DFT results

CoCO3 in R-3c / r2SCAN+D3 (remark: D3 may have made this false) / G (polycrystalline average) 62.2 GPa / polycrystalline Young's modulus E 163 GPa / Poisson coefficient ν in the isotropic approximation 0.306 / elastic modulus C11 273 GPa / elastic modulus C12 122 GPa / elastic modulus C13 88.8 GPa
C15 Al₂Ca in Fd-3m, cubic / r2SCAN+D4 / G (polycrystalline average) 46.7 GPa / polycrystalline Young's modulus E 112 GPa / Poisson coefficient ν in the isotropic approximation 0.199 / elastic modulus C11 126 GPa / elastic modulus C12 30.2 GPa / elastic modulus C13 30.2 GPa; vs observed: Young's modulus = 85.5 GPa (nanoindentation), C11 = 97 GPa
tetragonal BaO₄W / vdW-DF2 / G (polycrystalline average) 25.5 GPa / polycrystalline Young's modulus E 66.9 GPa / Poisson coefficient ν in the isotropic approximation 0.310 / elastic modulus C11 91.4 GPa / elastic modulus C12 50.6 GPa / elastic modulus C13 41.0 GPa
cubic BH₄Rb in F-43m, cubic / DFT (PBE) / G (polycrystalline average) 7.17 GPa / polycrystalline Young's modulus E 17.9 GPa / Poisson coefficient ν in the isotropic approximation 0.251 / elastic modulus C11 26.5 GPa / elastic modulus C12 4.7 GPa / elastic modulus C13 4.7 GPa